Simulation summary

## SrZrTeO6 (space group P312, No. 149)
r2SCAN results
total magnetic moment per atom: 0.00 Bohr magnetons per atom

## TlO (space group R-3m, No. 166)
r2SCAN results
density: 11.01 g cm⁻³
E_compound − E_competing phases: 39 meV atom⁻¹
atomisation energy per atom: 3.17 eV atom⁻¹

## Cu2SiS3 (space group Cmc21, No. 36)
r2SCAN results
V/N: 17.4 A^3/atom

## vacancy-ordered double perovskite Cs2ZrCl6
PBE results
density: 3.03 g cm⁻³
E_compound − E_competing phases: -132 meV atom⁻¹
atomisation energy per atom: 3.86 eV atom⁻¹
experiment: density 3.33 g/cm³ (cubic)

## LiN3 (space group C2/m)
r²SCAN+rVV10 results
bulk modulus: 43 GPa
experiment: bulk modulus 19.1 GPa (equation of state)

## Sr2MnBi2 (space group P-6m2, No. 187)
r2SCAN results
E_form: -0.67 eV atom⁻¹

## BaB2O3F2 (space group P63cm)
PBE results
E_form: -2.93 eV atom⁻¹

## NiAsP (space group P21, No. 4)
r2SCAN results
density: 6.19 g cm⁻³
E_compound − E_competing phases: 31 meV atom⁻¹
atomisation energy per atom: 3.96 eV atom⁻¹
DOS at E_F: 0.13 per eV per atom

## TlTaS3 (space group Cmc21, No. 36)
r2SCAN results
E_form: -0.92 eV atom⁻¹

## KBaMn4P4 (space group P4/mmm, No. 123)
r2SCAN results
density: 4.10 g cm⁻³
E_compound − E_competing phases: 7 meV atom⁻¹
atomisation energy per atom: 3.79 eV atom⁻¹
DOS at E_F: 0.29 per eV per atom

## SrMnGe (space group P4/nmm, No. 129)
r2SCAN results
total magnetic moment per atom: 0.00 Bohr magnetons per atom

## MnMoN2 (space group Pbcm, No. 57)
r2SCAN results
bulk modulus: 252 GPa

## Mn4Fe2GaGe (space group P-4m2, No. 115)
r2SCAN results
total magnetic moment per atom: 0.30 Bohr magnetons per atom

## TiNb2WC4 (space group P3m1, No. 156)
r2SCAN results
total magnetic moment per atom: 0.00 Bohr magnetons per atom

## Li2AuCl3 (space group R-3m, No. 166)
r²SCAN+rVV10 results
calculated band gap: 3.40 eV

## BiCl3 (space group Pnma, No. 62)
r²SCAN, of the electrons alone results
refractive index: 2.120
birefringence δ: 0.163